{"compound": "ordered Hf0.5Ti0.5GeSi", "space_group": "C2, no. 5", "method": "PET-OMat-S (machine-learned potential)", "G_Hill [GPa]": 84.38, "Young's modulus (Voigt–Reuss–Hill average) [GPa]": 205.5}
{"compound": "α-quartz germanium dioxide(0001)", "system": "5.7 Å film", "method": "HSE06@PBE", "E_vac − E_CBM [eV]": 5.65}
{"compound": "PdTa2S2Se4", "space_group": "Cm, no. 8", "method": "PBE+D3(BJ)", "average DOS within approximately ±0.2 eV of the Fermi level [states/eV per atom]": 0.149}
{"compound": "MgB2Si2", "space_group": "P21/c", "system": "neutral Si vacancy, 30-atom cell, from the pure elements", "method": "DFT-PBE", "remark": "doubtful: it includes the strain energy of another functional's geometry", "E_f [eV]": 3.63}
{"compound": "CaGeSi(11-20)", "space_group": "R3m, no. 160", "system": "7.8 Å film", "method": "DFT-r2SCAN", "electron work function [eV]": 3.19}
{"compound": "Pb2SSe", "space_group": "R-3m", "system": "(11-20) surface, 4.3 Å film", "method": "rev-vdW-DF2", "E_vac − E_CBM [eV]": 3.21}
{"compound": "ordered InSe0.5S0.5", "space_group": "R3m, no. 160", "method": "PBE+D3(BJ)", "hole effective mass (harmonic mean over directions) [mₑ]": 0.173}
{"compound": "hafnium tritelluride", "space_group": "P2_1/m, no. 11", "system": "2D sheet, 2 layers", "method": "PBE+D3(BJ)", "calculated energy band gap [eV]": 0.00}
{"compound": "Ti2HfCN2(010)", "space_group": "Immm, no. 71", "system": "8.9 Å film", "method": "MACE-MPA-0 (machine-learned potential)", "specific surface energy [J/m²]": 1.57}
{"compound": "Sc3Cd(0001)", "space_group": "P6_3/mmc, no. 194", "system": "7.8 Å film", "method": "DFT-PBE", "specific surface energy [J/m²]": 1.18}
{"compound": "AuAg3", "space_group": "R-3m", "system": "(11-20) surface, 7.2 Å film", "method": "DFT (LDA)", "electron work function [eV]": 4.53}
{"compound": "ordered Hf0.5Zr0.5Se1.5Te0.5", "space_group": "Pm, no. 6", "system": "2D sheet, 2 layers", "method": "r²SCAN+rVV10", "calculated energy band gap [eV]": 0.00}
{"compound": "ordered W0.25Mo0.75O3", "space_group": "Amm2, no. 38", "method": "rev-vdW-DF2", "remark": "doubtful: the gap is so narrow that the bands may be crossed or inverted", "calculated minimum direct energy gap [eV]": 0.936}
{"compound": "Ta3Nb2Si2C3", "space_group": "Imm2, no. 44", "method": "DFT-PBEsol", "average DOS within approximately ±0.4 eV of the Fermi level [states/eV per atom]": 0.493}
{"compound": "potassium oxide(0001)", "space_group": "P-3, no. 147", "system": "4.5 Å film", "method": "PBE+D3(BJ)", "IP [eV]": 1.63}
{"compound": "ordered Zn0.5Cd0.5CO3", "space_group": "R-3, no. 148", "system": "C-site Ga (GaC), 25% Ga", "method": "DFT-PBEsol", "unit cell dimension a [angstrom]": 4.894, "c [angstrom]": 15.71, "⟨d⟩ from the doped site to its 3 NNs [angstrom]": 1.763, "relative change in volume per atom [%]": 4.896}
{"compound": "Ru2Al3", "space_group": "I4/mmm, no. 139", "method": "DFT (LDA)", "remark": "doubtful: it includes the strain energy of another functional's geometry", "formation energy from the elements [eV atom⁻¹]": -0.67}
{"compound": "Zr2Ni(101)", "space_group": "I4/mcm, no. 140", "system": "4.0 Å film", "method": "DFT-PBEsol", "calculated energy band gap [eV]": 0.00, "experiment": "bulk Zr2Ni (I4/mcm): band gap = 0 eV (a metal, no gap)"}
{"compound": "ordered MoS1.5Se0.5", "space_group": "Pm, no. 6", "system": "2D sheet, 1 layer", "method": "r²SCAN+D3(BJ)", "energy of cleavage [J/m²]": 0.44}
{"compound": "Li2TeO4", "space_group": "Cmcm", "method": "SevenNet-0 (machine-learned potential)", "formation energy from the elements [eV atom⁻¹]": -1.46}
{"compound": "ScGe", "space_group": "Cmcm", "system": "(001) surface, 5.6 Å film", "method": "DFT-PBEsol", "specific surface energy [J/m²]": 1.48}
{"compound": "Pb4C3Ge", "space_group": "P3m1", "method": "PET-MAD-S 1.6 (machine-learned potential)", "volume per atom [Å3/atom]": 21.9}
{"compound": "CaMnO3", "space_group": "Pnma", "system": "(100) surface, 8.0 Å film", "method": "DFT-r2SCAN", "remark": "not the ground state", "E_vac − E_CBM [eV]": 5.66}
{"compound": "β-strontium disilicide", "method": "PBE+D4", "average DOS within approximately ±0.2 eV of the Fermi level [states/eV per atom]": 0.309}